Compound	Symmetry	Case	experimental value	Method	Remark	Volume [Å³ per atom]
rhombohedral Ca4HfO6	R-3c, no. 167	-	-	PBE	-	14.0
monoclinic GaIn2Sb3	Cc, no. 9	-	-	SevenNet-l3i5+D3(BJ) (machine-learned potential)	-	32.7
trigonal ordered In0.5Ga1.5BAs3	P3m1, no. 156	-	-	PET-OMAD-S (machine-learned potential)	-	20.4
monoclinic MgO3Si	C2/m, no. 12	uniaxial strain ε = +0.75% along [010]	unstrained MgO3Si (Pbca): volume 10.39 Å³/atom (diffraction)	SevenNet-0 (machine-learned potential)	-	10.4
BaNiS2	P4/nmm	-	volume 21.82 Å³/atom (diffraction)	PET-MAD-S 1.6 (machine-learned potential)	-	21.6
cubic AuInPd2	Fm-3m, no. 225	at a pressure of 10 GPa	-	PBEsol	-	15.5
tetragonal BiLaO6Ti2	P4/mmm, no. 123	at a pressure of 4 GPa	-	LAK	-	12.5
β-quartz O2Si	-	uniaxial strain ε = -0.5% along [0001]	unstrained O2Si (P6222): volume 13.23 Å³/atom (diffraction)	non-SCC DFTB (tight binding)	-	13.0
orthorhombic InPt2Sb	Pmn2_1, no. 31	-	-	PET-OMAD-S (machine-learned potential)	-	19.2
trigonal ordered Sn0.125Si0.375Ge0.5	P3m1, no. 156	+0.5% (11-20) biaxial strain	-	GFN1-xTB (tight binding)	-	24.5
monoclinic La2LiO6Ru	P2_1/c, no. 14	-1.5% (010) biaxial strain	unstrained La2LiO6Ru (P21/c): volume 12.20 Å³/atom (diffraction)	PBE	-	12.5
orthorhombic BiMg14Si	Amm2, no. 38	-	-	SevenNet-l3i5 (machine-learned potential)	-	22.9
tetragonal In2NP	P-4m2, no. 115	-	-	revPBE	-	21.3
orthorhombic Nb2O5	Pbam, no. 55	+0.75% (001) biaxial strain	unstrained Nb2O5 (C2/c): volume 11.91 Å³/atom (diffraction)	PBE	-	18.2
trigonal ordered Hg0.25Mg0.75S0.5Se0.5	P3m1, no. 156	-1% (11-20) biaxial strain	-	PBEsol	-	24.8
monoclinic PdSi4TiZr2	Pm, no. 6	uniaxial strain ε = +4.5% along [001]	-	PBEsol	-	16.0
monoclinic ordered Hf0.25Zr0.5Ti0.25O2	Cm, no. 8	uniaxial strain ε = -2.4% along [100]	-	SevenNet-0 (machine-learned potential)	-	13.9
BaCaTi2O6	Amm2	-	-	PET-OMat-S+D3(BJ) (machine-learned potential)	-	12.8
ScGaSe2Te	R3m	-	-	optB88-vdW	-	25.8
tetragonal BaO2Sn	P4mm, no. 99	-	-	PET-OMat-S (machine-learned potential)	-	19.4
monoclinic N6Ti5Zr	C2/m, no. 12	+2% (001) biaxial strain	-	GFN1-xTB (tight binding)	-	9.5
trigonal As2MnNi	P-3m1, no. 164	-3.6% (0001) biaxial strain	-	MACE-MPA-0 (machine-learned potential)	not the ground state	15.0
B2 WMo	Pm-3m	-	-	LDA	-	15.2
4H-SZn	-	-0.75% (0001) biaxial strain	unstrained SZn (4-layer polytype, P63mc): volume 19.81 Å³/atom (diffraction)	Stillinger-Weber (force field)	-	19.6